Calculations on RuFeP2 [P21/m] (+1% biaxial strain in the (001) plane, other dimensions held) with DFT (r2SCAN) yield a magnetization M of 0.1 Bohr magnetons per atom.
Calculations on PtMn<sub>3</sub> [P-4m2, #115] (+1.6% axial strain along [100] at fixed cross-section) with DFT (r2SCAN) yield a magnetization M of 0.0 Bohr magnetons per atom.
Calculations on FeBi2F8 [C2/m] with hybrid DFT (HSE06) yield a magnetization M of 0.4 Bohr magnetons per atom.
Calculations on Ni<sub>3</sub>Pt<sub>4</sub>Cr [I4/mmm, #139] (-3.6% axial strain along [001] at fixed cross-section) with hybrid DFT (HSE06) yield a magnetization M of 0.9 Bohr magnetons per atom.
With mBEEF, we obtain for Mo2FeB2 [P4/mbm] (+2.4% biaxial strain in the (110) plane, other dimensions held) a magnetization M of 0.5 Bohr magnetons per atom.
Calculations on Pt<sub>3</sub>Co [Pm-3m, #221] (parallel (FM) spin order) with DFT (PBEsol) yield a magnetization M of 0.7 Bohr magnetons per atom. As measured, Co0.25Pt0.75 (Pm-3m) has a saturation moment per atom of 0.7 μB.
With HSEsol, we obtain for OsMnBaO<sub>6</sub> [P312, #149] (under biaxial strain of -3% in the (0001) plane) a magnetization M of 0.6 Bohr magnetons per atom.
Calculations on Ag<sub>3</sub>Co<sub>4</sub> [R-3m, #166] (uniaxially strained by -0.75% along [11-20]) with DFT (r2SCAN) yield a magnetization M of 1.1 Bohr magnetons per atom.
With DFT (PBEsol), we obtain for Al<sub>2</sub>Mn<sub>3</sub>PdZr<sub>2</sub> [P3m1, #156] (under biaxial strain of +1.6% in the (10-10) plane, other dimensions fixed) a magnetization M of 1.0 Bohr magnetons per atom.
With WC, we obtain for VTe [Cmcm, #63] (+2.4% axial strain along [100] at fixed cross-section) a magnetization M of 0.0 Bohr magnetons per atom.
With DFT (PBEsol), we obtain for SnCoLaN [P4/nmm, #129] a magnetization M of 0.1 Bohr magnetons per atom.
With optPBE-vdW, we obtain for Pd<sub>6</sub>RuZn [P4/mmm, #123] a magnetization M of 0.3 Bohr magnetons per atom.
Calculations on Fe<sub>2</sub>WCSn [P4/mmm, #123] (under biaxial strain of +2% in the (001) plane, other dimensions fixed) with mBEEF yield a magnetization M of 0.8 Bohr magnetons per atom.
Calculations on orthorhombic NiLuO<sub>3</sub> (+2.25% shear, axes [010] and [100]) with HSE12 yield a magnetization M of 0.2 Bohr magnetons per atom.
Calculations on Pr2Fe2O3Se2 [I4/mmm] (+1.5% biaxial strain in the (001) plane) with LDA (VWN) yield a magnetization M of 1.1 Bohr magnetons per atom.
With DFT (r2SCAN), we obtain for FeSnH [Pmma, #51] a magnetization M of 0.6 Bohr magnetons per atom.